First-principles data

When In4AsSb3 (P-4m2) (pressurized to 2 GPa) is calculated with PET-OMAD-S (machine-learned potential), the volume is 31.6 Å³/atom.
We ran r2SCAN on WV3Si2Ge2 (Pm) and found that its shortest distance from Si to its first shell of neighbours is 2.502 Å and its longest distance from Si to its first shell of neighbours is 3.064 Å.
When a nanosheet of MoTe2 (molybdenum telluride) is calculated with PBEsol, the calculated smallest direct gap is 1.206 eV.
In experiments on unstrained Ge (Fd-3m), the volume is 22.63 Å³/atom (diffraction). When hexagonal-diamond Ge (P63/mmc) (+1.2% biaxial strain in the (10-10) plane) is calculated with Tersoff (force field), the volume is 23.0 Å³/atom.
We ran PBEsol on AgAl3 intermetallic (Cmmm) and found that its density of states within about 0.2 eV of the Fermi level is 0.353 states/eV per atom.
We ran PBEsol on RuNiAl2 intermetallic (P4/mmm) and found that its bulk modulus is 192 GPa.
We ran PBE on a nanosheet of Sn2GeS5Se and found that its lattice constant a is 6.316 Å, its lattice constant b is 10.91 Å, its mean distance to the nearest neighbour is 2.498 Å and its height between the outermost atoms is 3.050 Å.
When NbAs (I41md) is measured, the Debye temperature is 450 K (Weyl semimetal phase, single crystal, calorimetric, thermal relaxation calorimetry). When NbAs (niobium arsenide) (I4_1md) is calculated with PBEsol, the elastic constant C44 is 81.10 GPa, the Poisson's ratio (Hill average) is 0.279, the longitudinal speed of sound in a polycrystal is 6.077 km/s, the transverse speed of sound in a polycrystal is 3.362 km/s and the elastic Debye temperature is 432.3 K.
When Sc2MnFeO6 (scandium manganese iron oxide) (R3) is calculated with revPBE (remark: not the ground state), the calculated band gap is 0.00 eV.
We ran PBEsol on In2CS (P3m1) (remark: doubtful) and found that its shear modulus (Hill average) is 30.71 GPa, its Young's modulus (Hill average) is 80.83 GPa, its elastic constant C11 is 134.0 GPa, its elastic constant C12 is 62.64 GPa, its elastic constant C13 is 32.85 GPa and its elastic constant C33 is 136.6 GPa.
In experiments on AlSb (F-43m), the band gap is 1.58 eV (zincblende, 300 K). When AlSb (F-43m) is calculated with HSE06@PBE, the calculated band gap is 1.78 eV.
We ran PBEsol on TiCrN2 (titanium chromium nitride) (P-3m1) ((0001)-plane biaxial strain: +0.5%) and found that its calculated band gap is 0.00 eV.
We ran PBEsol on TiSiO4 (F222) and found that its shear modulus (Hill average) is 23.26 GPa, its Young's modulus (Hill average) is 63.71 GPa, its Poisson's ratio (Hill average) is 0.369, its longitudinal speed of sound in a polycrystal is 6.952 km/s and its transverse speed of sound in a polycrystal is 3.164 km/s.
Experiment gives BN (hexagonal layered, P63/mmc) a smallest direct gap of 6.36 eV (film, 300 K, photocurrent excitation spectroscopy). We ran PBEsol on h-BN (P63/mmc) (-3% uniaxial strain along [1-100]) (remark: doubtful: the cell may not be fully relaxed) and found that its calculated smallest direct gap is 3.516 eV.
When InAuO (indium gold oxide) (Cmme) is calculated with rSCAN (remark: doubtful), the density of states within about 0.2 eV of the Fermi level is 0.078 states/eV per atom.
We ran WC on Heusler MnCo2Sb (Fm-3m) (remark: doubtful) and found that its density of states within about 0.2 eV of the Fermi level is 0.552 states/eV per atom and its spin polarisation near the Fermi level is -16.97 %.
We ran PBEsol on In2AlAs3 (indium aluminum arsenide) (I-4m2) and found that its elastic Debye temperature is 271.6 K.
We ran LDA on a nanosheet of Sb2Se2Te (remark: doubtful) and found that its electron affinity is 4.82 eV.
We ran PBEsol on YBaCuFeO5 (P4mm) and found that its density of states within about 0.2 eV of the Fermi level is 0.213 states/eV per atom, its spin polarisation near the Fermi level is -11.73 % and its largest spin moment on one atom is 3.558 μB.
We ran LDA on CoAgAl intermetallic (F-43m) (remark: not the ground state; doubtful: it includes the strain energy of another functional's geometry) and found that its energy of formation is 0.55 eV/atom.
We ran r2SCAN+rVV10 on WMoO4 (tungsten molybdenum oxide) (P-6m2) (+1% uniaxial strain parallel to [1-100]) and found that its lowest optical phonon at the zone centre (negative if imaginary) is 29.68 cm⁻¹.
When W2Mo2S5Se3 (Pm) (-1.2% uniaxial strain parallel to [100]) is calculated with PBE+D3(BJ), the volume is 18.2 Å³/atom.
In the lab, SiC (β, cubic, F-43m) shows a formation enthalpy of -65.3 kJ/mol (298 K). We ran rev-vdW-DF2 on SiC (P-6m2) and found that its energy of formation is 1.12 eV/atom.
When Lu2GaAlO6 (lutetium gallium aluminum oxide) (Cm) is calculated with PBEsol, the mean distance from the Lu site to its 6 nearest neighbours is 2.195 Å.
We ran PBEsol on FeGeSi (Fmmm) and found that its longest distance from Ge to its first shell of neighbours is 3.047 Å.
When K3Mn2Tl intermetallic (Cmce) is calculated with PBE, the volume is 39.8 Å³/atom.
When NbW3S8 (niobium tungsten sulfide) (P-6m2) is calculated with LDA, the density of states within about 0.4 eV of the Fermi level is 0.188 states/eV per atom.
We ran PBE on C15 ScAl2 (Fd-3m) (+1.5% uniaxial strain along [111]) and found that its volume is 18.4 Å³/atom.
When Li3Cd (Fm-3m) is calculated with PBE+SOC, the calculated band gap is 0.00 eV.
We ran PBE on P2TeO8 (Pnnm) (+4.5% biaxial strain in the (001) plane) and found that its lattice constant a is 7.357 Å, its lattice constant b is 8.106 Å, its lattice constant c is 5.118 Å, its density is 3.455 g/cm³, its mean distance to the nearest neighbour is 1.589 Å and its shortest distance from O to its first shell of neighbours is 1.459 Å.
When Ga2TeSe (P-3m1) (-1.2% uniaxial strain parallel to [0001]) is calculated with MACE-MPA-0+D3(BJ) (machine-learned potential), the lowest optical phonon at the zone centre (negative if imaginary) is 23.35 cm⁻¹.
We ran PBE on ScIn3N4 (scandium indium nitride) (Pm-3m) ((001)-plane biaxial strain: -3%) and found that its lowest optical phonon at the zone centre (negative if imaginary) is -56.85 cm⁻¹.